DFT results

Calculations on MnTi3V8O28 [R-3] with r²SCAN yield a shear modulus μ of 38 GPa and a Young's modulus of 96 GPa.
With r²SCAN, we obtain for B2GeIr5Mg2 [P4/mbm] a shear modulus μ of 115 GPa and a Young's modulus of 298 GPa.
Calculations on the yttrium lead carbide Y10Pb4C3 [I4/mmm] with r²SCAN yield an atomic volume of 24.9 Å³ per atom.
With r²SCAN, we obtain for Ag2InBSe4 [I-4] a theoretical density of 5.81 g/cc, a decomposition energy (negative if stable) of 32 meV/atom and a cohesive energy Ec of 3.38 eV/atom.
With r²SCAN, we obtain for interstitial Cd in Ruddlesden–Popper Ba3O7Zr2 a binding energy (BE) of one additional Cd atom of -4.73 eV, a ΔV_rel(Cd_i) of 22.4 Å3 and a M_tot(host cell + one Cd atom) − M_tot(host cell) of 0.00 μB.
With r²SCAN, we obtain for ordered Mg0.8Zn0.2O [I4/m] a theoretical density of 4.31 g/cc, a decomposition energy (negative if stable) of 17 meV/atom and a cohesive energy Ec of 4.94 eV/atom.
Calculations on UZr3N4 [P2/c] with r²SCAN (remark: the magnetic order is undecided) yield a site magnetic moment (max.) of 1.20 μB, a magnetisation μ0M of 0.00 T, a magnitude of the spin polarisation of the Fermi-level density of states of 0.00 % and a lowest energy among non-FM spin configurations, referenced to FM of -2 meV per magnetic atom.
With r²SCAN+rVV10, we obtain for Ba3WN4 [Pbca] a shear modulus μ of 23 GPa and a Young's modulus of 60 GPa.
With r²SCAN, we obtain for the bismuth nickel scandium oxide BiNi2ScO6 [R3] a site magnetic moment (max.) of 1.59 μB, a magnetisation μ0M of 0.00 T and a lowest energy among non-FM spin configurations, referenced to FM of -53 meV per magnetic atom.
Calculations on Ca3Ga2N4 [C2/c] with HSE yield a magnetization M of 0.00 μ_B/atom.
Calculations on the (231) surface of TiRuSi [Ima2] with r²SCAN yield a surface energy of 2.23 J m⁻².
Calculations on Ca2BeP2 [Cmc21] with HSE yield a magnetization M of 0.00 μ_B/atom.
With r²SCAN, we obtain for the Sr-Pd-In compound SrPd3In2 [P6/mmm] a heat of formation of -0.70 eV/atom.
Calculations on the Hf-Cu-Ga compound Hf2Cu2Ga3 [I4/mmm] with r²SCAN yield a magnetization M of 0.00 μ_B/atom.
Calculations on MgAl2S4 [Pnma] with r²SCAN yield an atomic volume of 19.2 Å³ per atom. Experiment gives it a volume of 19.10 Å³/atom (diffraction).
With HSE, we obtain for BeCdP4Si2 [I-42m] an atomic volume of 18.7 Å³ per atom.